First-principles data

Q: What does HSE give for Cu2CoSnSe4 [C2]?
A: The theoretical VBM–CBM gap is 0.86 eV.

Task: estimate the GGA-PBE result for MoReTe<sub>4</sub> [P-3m1].
Answer: theoretical VBM–CBM gap 0.00 eV

Q: What does GGA-PBEsol give for ordered Ga<sub>0.75</sub>In<sub>0.25</sub>P [R3m]?
A: The theoretical VBM–CBM gap is 1.01 eV.

Q: What does HSEsol give for an isolated sheet of LiF<sub>2</sub>?
A: The theoretical VBM–CBM gap is 0.00 eV.

Q: What does HSE06@PBE give for hexagonal diamond (carbon) (-1% isotropic strain within the (0001) plane)?
A: The theoretical VBM–CBM gap is 4.25 eV.
In the lab, unstrained C (phase not stated) shows a band gap of 5.5 eV (293 K, insulating carbon).

Task: estimate the HSE06@PBE result for ordered Sn<sub>0.5</sub>Ge<sub>0.5</sub>Se<sub>2</sub> [I-4] (+0.75% isotropic strain within the (001) plane).
Answer: theoretical VBM–CBM gap 2.20 eV

Task: estimate the GGA-PBEsol result for a sheet of NiI2.
Answer: theoretical VBM–CBM gap 0.30 eV

Q: What does r²SCAN give for CdHgZnS<sub>3</sub> [Cm]?
A: The theoretical VBM–CBM gap is 1.09 eV.

Q: What does PBE+D3 give for Al<sub>2</sub>PBi [R3m] (in the Al<sub>2</sub>PSb lattice)?
A: The theoretical VBM–CBM gap is 0.00 eV.

Task: estimate the HSE03 result for an isolated sheet of ordered W<sub>0.5</sub>Mo<sub>0.5</sub>Te<sub>2</sub>.
Answer: theoretical VBM–CBM gap 0.00 eV

Q: What does vdW-DF-cx give for ordered MgSe<sub>0.25</sub>Te<sub>0.75</sub> [P3m1] (+0.75% isotropic strain within the (0001) plane)?
A: The theoretical VBM–CBM gap is 2.20 eV.

Q: What does r2SCAN0 give for SiSSe [P3m1] (sheared by +1.5% between the [1-100] and [0001] axes)?
A: The theoretical VBM–CBM gap is 2.22 eV.

Q: What does DFT-LDA give for an isolated sheet of Sn<sub>3</sub>BiSb<sub>5</sub>Te<sub>12</sub>?
A: The theoretical VBM–CBM gap is 0.64 eV.

Q: What does DFT-LDA give for an isolated sheet of gallium(II) selenide (-2% in-plane biaxial strain)?
A: The theoretical VBM–CBM gap is 2.48 eV.

Q: What does r²SCAN give for ordered Ta<sub>0.75</sub>Nb<sub>0.25</sub>N [C2/m]?
A: The theoretical VBM–CBM gap is 0.00 eV.

Task: estimate the HSE06@PBE result for zinc-blende aluminium phosphide [F-43m] (-1% isotropic strain within the (001) plane).
Answer: theoretical VBM–CBM gap 2.22 eV
In experiments on unstrained AlP (F-43m), the band gap is 2.4 eV (300 K).

Q: What does r2SCAN+rVV10 give for AuTe2I [Pmma] (+4.5% shear strain between [010] and [100])?
A: The theoretical VBM–CBM gap is 0.00 eV.

Task: estimate the GW (G₀W₀@PBE) result for calcium fluoride [Fm-3m].
Answer: theoretical VBM–CBM gap 10.67 eV
Experiment gives CaF2 (Fm-3m) a band gap of 12.2 eV (fluorite, low temperature).

Task: estimate the GGA-PBE result for InGaCdO<sub>4</sub> [R3m].
Answer: theoretical VBM–CBM gap 0.54 eV

Q: What does HSE give for brookite TiO2 [Pbca] (-1% uniaxial strain along [001])?
A: The theoretical VBM–CBM gap is 3.78 eV.
As measured, unstrained TiO2 (brookite, Pbca) has a band gap of 3.0 eV.

Task: estimate the HSE06@PBE result for SnGeSi<sub>2</sub>O<sub>8</sub> [Cmm2].
Answer: theoretical VBM–CBM gap 4.38 eV

Task: estimate the HSE06@PBE result for WMoS<sub>3</sub>Se [P3m1] (+2.4% isotropic strain within the (0001) plane).
Answer: theoretical VBM–CBM gap 1.08 eV

Task: estimate the DFT-LDA result for Sc2Ge2Te5 [P-3m1] (+2.4% uniaxial strain along [11-20]).
Answer: theoretical VBM–CBM gap 0.61 eV

Task: estimate the HSE06@PBE result for In<sub>3</sub>Ga<sub>5</sub>Se<sub>6</sub>S<sub>2</sub> [P3m1] (+2% isotropic strain within the (0001) plane).
Answer: theoretical VBM–CBM gap 1.05 eV

Task: estimate the GW (G₀W₀@PBE) result for Y2InN3 [P-3m1] (on the lattice of Sc2InN3).
Answer: theoretical VBM–CBM gap 1.72 eV

Q: What does HSEsol give for γ-Ba<sub>4</sub>Ta<sub>2</sub>O<sub>9</sub> [P6<sub>3</sub>/m] (+2.4% isotropic strain within the (0001) plane)?
A: The theoretical VBM–CBM gap is 5.58 eV.

Task: estimate the HSE result for InAlN2 [Pna21] (+2% uniaxial strain along [010]).
Answer: theoretical VBM–CBM gap 2.71 eV
When Al0.5In0.5N (alloy, wurtzite, P63mc) is measured, the optical gap is 2.56 eV (film, sputtered on sapphire, degenerate n-type 10^20-10^21 cm-3, Burstein-Moss shifted).

Q: What does HSE give for an isolated sheet of gallium(II) telluride?
A: The theoretical VBM–CBM gap is 2.17 eV.

Task: estimate the r²SCAN result for TaVC [P3m1].
Answer: theoretical VBM–CBM gap 0.00 eV

Q: What does rSCAN give for Heusler LiIrGa<sub>2</sub>?
A: The theoretical VBM–CBM gap is 0.00 eV.
In the lab, LiIrGa2 (Fm-3m) shows a band gap of 0 eV (a metal, no gap).

Task: estimate the HSE06@PBE result for InGa5P3As3 [Pm] (-4.5% uniaxial strain along [100], other dimensions held).
Answer: theoretical VBM–CBM gap 1.46 eV

Task: estimate the GGA-PBEsol result for ordered CdSe<sub>0.5</sub>Te<sub>0.5</sub> [R3m] (-3% isotropic strain within the (0001) plane) (remark: doubtful: the gap is so narrow that the bands may be crossed or inverted).
Answer: theoretical VBM–CBM gap 0.02 eV